DFT results

## MgCdS₂ [#166], external pressure of 4 GPa
HSE06@PBE results
calculated lowest direct band-gap energy E_dir: 2.643 eV

## In₂AlAs₂Sb [#44]
DFT-PBEsol results
ρ_calc: 5.149 g/cm3
avg. NN distance rNN: 2.598 Å
lattice constant a: 4.301 Å
lattice constant b: 4.333 Å
unit cell dimension c: 18.28 Å
As-site bond length averaged over the 4 nearest neighbours: 2.611 Å

## NiPt [#3], uniaxially strained by +1.6% along [001]
MACE-MPA-0 (machine-learned potential) results
cell volume per atom: 13.6 Å^3/atom

## SnSi₃ [#156]
DFT-PBEsol results
enthalpy of formation: 0.14 eV per atom

## ZrNbF₆ [#225]
DFT-r2SCAN results
N(E) within ~0.2 eV of EF: 1.095 states/eV per atom

## YGa₂AlN₄ [#6]
MACE-MPA-0 (machine-learned potential) results
cell volume per atom: 12.9 Å^3/atom

## Cu₂GaAlO₄ [#164], biaxially strained by +3% in the (0001) plane
WC results
calculated lowest direct band-gap energy E_dir: 1.728 eV

## Mg2GeZnO4 [P4mm]
SevenNet-l3i5 (machine-learned potential) results
remark: without LO-TO splitting
highest-frequency Γ mode without LO–TO splitting: 546 cm-1

## Y₂OTe₂ [#187], uniaxially strained by +1% along [0001]
DFT-r2SCAN results
strain energy: 1.409 meV/atom
applied uniaxial stress (σ > 0 for tension): 1.657 GPa

## CuAu-I ordered InGaAs₂
PET-OMat-S (machine-learned potential) results
cell volume per atom: 26.7 Å^3/atom

## SnSiO₄ [#65], at the lattice parameters of SnGeO₄
PET-OMat-S (machine-learned potential) results
remark: without LO-TO splitting
highest-frequency Γ mode without LO–TO splitting: 697 cm-1

## AgGa₃ [#194]
DFT-PBEsol results
calculated electronic band gap: 0.00 eV

## Pb₃SnS₄ [#123], biaxially strained by +1.6% in the (110) plane
DFT-PBEsol results
strain energy: 6.134 meV/atom
mean in-plane stress σ∥ (positive = tensile): 2.334 GPa

## SiC [Cm]
MACE-MPA-0 (machine-learned potential) results
cell volume per atom: 10.8 Å^3/atom
experiment: SiC (R3m): volume 10.35 Å³/atom (diffraction)

## alpha-cristobalite SiO₂
DFT-r2SCAN results
calculated electronic band gap: 6.21 eV
experiment: SiO2 (amorphous, fused silica): band gap 8.9 eV

## WMo₃Te₈ [#44], biaxially strained by -0.5% in the (010) plane
rev-vdW-DF2 results
longest Te bond length in the first coordination shell: 2.733 Å
ε⊥ (normal to the (010) plane): 0.233 %

## TaNbC₂ [#174]
DFT-PBEsol results
cell volume per atom: 11.9 Å^3/atom

## In2GaAlO6 [P-6m2], +0.5% biaxial strain in the (0001) plane
MACE-MPA-0 (machine-learned potential) results
strain energy: 0.520 meV/atom
mean in-plane stress σ∥ (positive = tensile): 1.421 GPa

## AgSn2 [I4/mmm]
RPBE results
N(E) within ~0.2 eV of EF: 0.402 states/eV per atom
Fermi-surface average of vF: 9.743 10⁵ m/s

## η-AuSn₄ [#68]
DFT-r2SCAN results
remark: doubtful: it includes the strain energy of another functional's geometry
enthalpy of formation: 0.03 eV per atom
experiment: AuSn4 (phase not stated): formation enthalpy -9.25 kcal/mol (298.15 K)

## Nb₂VO₆ [#136]
PBE+U results
enthalpy of formation: -2.88 eV per atom

## FeNi₃ [#65], at the lattice parameters of PdNi₃
LAK results
calculated electronic band gap: 0.00 eV

## MgZn₆Se₇ [#160]
PET-MAD-S 1.6+D3(BJ) (machine-learned potential) results
compression modulus: 61 GPa

## CdHgS₂ [#8]
DFT-PBEsol results
remark: doubtful: the gap is so narrow that the bands may be inverted
mh* (harmonic average over directions): 0.110 m_e